Calculations on F<sub>6</sub>OS<sub>2</sub>Si [P1] with r²SCAN+rVV10 yield a formation energy from the elements of -2.2 eV atom⁻¹.
Calculations on Ni3TeO6 [R3] with HSE yield a redshift of the HSE06 gap E<sub>g</sub> upon FM alignment of the moments of 0.33 eV and an E<sub>g</sub> (HSE06, FM) of 3.04 eV.
Calculations on Li<sub>2</sub>MnSe<sub>2</sub> [Ibam] with r²SCAN+rVV10 yield a net spin moment of 0.0 μB/atom.
Calculations on BaNi<sub>2</sub>O<sub>6</sub>Pb [P312] with r²SCAN (remark: the magnetic order is undecided) yield a net spin moment of 0.2 μB/atom.
Calculations on AlBe<sub>4</sub>C<sub>2</sub>N [P-3m1] with r²SCAN yield a density ρ of 2.76 g/cc, a formation energy ΔE<sub>cp</sub> relative to the most competing phases of 359 meV per atom and a cohesive energy of 5.12 eV atom⁻¹.
Calculations on Al<sub>8</sub>SmSr [P4/mmm] with PBEsol with Hubbard-I f levels yield a computed E<sub>g</sub> in the Hubbard-I limit (zero or 4f-level-limited) of 0.0 eV.
Calculations on K2LiCuTe2 [Ibam] with GGA-PBE yield a net spin moment of 0.0 μB/atom.
Calculations on CuGd<sub>2</sub>Ni [Amm2] with r²SCAN yield a compression modulus of 69 GPa.
With GGA-PBE, we obtain for KAuS [Cmcm] a mean atomic volume of 30 Å^3/atom. As measured, KAuS (Cmcm) has a volume of 26.89 Å³/atom (diffraction).
Calculations on Nb3PdB6 [Pmmn] with r²SCAN yield a formation energy from the elements of -0.6 eV atom⁻¹.
Calculations on NaSbSe<sub>2</sub> [R-3m] with r²SCAN+rVV10 yield a density ρ of 4.95 g/cc and a cohesive energy of 3.06 eV atom⁻¹. Measurements on NaSbSe2 (β, NaCl type, high-temperature modification, Fm-3m) find a density of 4.73 g/cm³ (X-ray density).
With r²SCAN+U, we obtain for BaFeO<sub>2</sub> [Fmm2] a mean atomic volume of 17 Å^3/atom.
Calculations on Cu<sub>2</sub>GeMgSe<sub>4</sub> [I-4] with r²SCAN+rVV10 yield a formation energy from the elements of -0.6 eV atom⁻¹.
Calculations on MnVO3 [P-1] (start: r²SCAN) with DFT (r²SCAN) yield a r2SCAN mean-field band gap underlying one-shot GW of 0.49 eV.
With GGA-PBEsol, we obtain for As<sub>2</sub>V<sub>4</sub>Zr [P4<sub>2</sub>/mnm] a formation energy from the elements of -0.5 eV atom⁻¹.
With GGA-PBE, we obtain for WZnZr [Imma] a net spin moment of 0.0 μB/atom.
With r²SCAN+rVV10, we obtain for PdSTe [Pc] a mean atomic volume of 23 Å^3/atom.
Calculations on CrFeO<sub>6</sub>Y<sub>2</sub> [P2<sub>1</sub>/c] with r²SCAN+U yield a net spin moment of 0.2 μB/atom.
Calculations on Ir10B [P3m1] with r²SCAN yield a net spin moment of 0.0 μB/atom.
With PBEsol+DMFT at 1200 K, we obtain for Na3CrO4 [I-42m] (double counting: following, kelvin: 1200) a magnetic-ion PDOS normalized to the total DOS at the poorer DMFT gap edge (0 when the gap is absent or determined by a wide band) of 0.0 %.
With GGA-PBE, we obtain for Zr2NiAs2 [P63/mmc] a compression modulus of 138 GPa.
With r²SCAN+rVV10, we obtain for Bi<sub>2</sub>Br<sub>9</sub>Rb<sub>3</sub> [P1] a mean atomic volume of 39 Å^3/atom.
With GGA-PBE, we obtain for AsF<sub>5</sub>Li<sub>2</sub> [P4<sub>2</sub>] a formation energy from the elements of -2.5 eV atom⁻¹.
Calculations on BeHPO4·H2O [No. 9] with r²SCAN yield a net spin moment of 0.0 μB/atom.
Calculations on Co7PN [F-43m] with GGA-PBE yield a formation energy from the elements of 0.0 eV atom⁻¹.
Calculations on L21 AlMnTi<sub>2</sub> with r²SCAN yield a mean atomic volume of 15 Å^3/atom.
Calculations on HLiO [P4/nmm] with r²SCAN+rVV10 yield a net spin moment of 0.0 μB/atom.
Calculations on GeMo<sub>3</sub>Si<sub>5</sub> [I4mm] with r²SCAN yield a compression modulus of 211 GPa.
Calculations on GeLi<sub>3</sub>Mn<sub>2</sub>P [P4mm] with r²SCAN yield a net spin moment of 0.0 μB/atom.
With r²SCAN, we obtain for O<sub>6</sub>SbSrTa [P312] a density ρ of 6.17 g/cc and a cohesive energy of 5.89 eV atom⁻¹.
With HSE, we obtain for cubic Cl<sub>3</sub>CsSn a computed smallest direct gap of 1.30 eV. When it is measured, the band gap is 2.83 eV (cubic perovskite, powder, 300 K, UV-visible diffuse reflectance).
Calculations on CsLiPt [P6<sub>3</sub>/mmc] with r²SCAN yield a density ρ of 6.45 g/cc, a formation energy ΔE<sub>cp</sub> relative to the most competing phases of 289 meV per atom and a cohesive energy of 2.79 eV atom⁻¹.